{"compound": "K2NiF4-type Ba₂ZrO₄", "system": "strontium substitutional on zirconium (Sr_Zr), 1/5 substitution", "method": "r²SCAN", "net spin magnetization integrated over the cell [μ_B]": 2, "largest local spin magnetic moment μ_spin [μ_B]": 0.447}
{"compound": "tetragonal YZnGa₂", "space_group": "P4/mmm", "system": "lanthanum substitutional on yttrium (La_Y), 1/8 substitution", "method": "r²SCAN", "average of the 12 shortest interatomic distances from the doping site [Å]": 3.068, "volume change per atom [%]": 2.401}
{"compound": "cubic K₃Bi", "system": "selenium substitutional on bismuth (Se_Bi), 1/8 substitution", "method": "r²SCAN", "a-axis lattice constant [Å]": 8.601, "average of the 8 shortest interatomic distances from the doping site [Å]": 3.546, "volume change per atom [%]": -0.099}
{"compound": "tetragonal BaMgAsF", "space_group": "P4/nmm", "system": "germanium substitutional on arsenic (Ge_As), 1/8 substitution", "method": "r²SCAN", "a-axis lattice constant [Å]": 4.387, "cell length c [Å]": 9.712, "average of the 4 shortest interatomic distances from the doping site [Å]": 2.738, "volume change per atom [%]": 0.642}
{"compound": "tetragonal RhCu₂In(100)", "space_group": "I4̄m2", "system": "3.9-Å-thick slab", "method": "r2SCAN+SOC", "average DOS within approximately ±0.2 eV of the Fermi level [states/eV per atom]": 0.526}
{"compound": "orthorhombic AuGa", "space_group": "Pnma", "system": "lead substitutional on gallium (Pb_Ga), 1/16 substitution", "method": "PBEsol", "remark": "doubtful: it relaxed to a cell whose proportions differ from the given one's by over 8%", "average DOS within approximately ±0.4 eV of the Fermi level [states/eV per atom]": 0.275}
{"compound": "tetragonal Hf₄Ru₅Sn(101)", "space_group": "P4/mmm", "system": "9.5-Å-thick slab", "method": "LDA", "remark": "doubtful: it includes the strain energy of another functional's geometry", "γ_surf [J m-2]": 3.11}
{"compound": "orthorhombic ZnTeO₃", "space_group": "Pnma", "method": "r2SCAN+rVV10", "volume [Å3/atom]": 12.0, "lab value": "ZnTeO3 (Pbca): volume 14.46 Å³/atom (diffraction)"}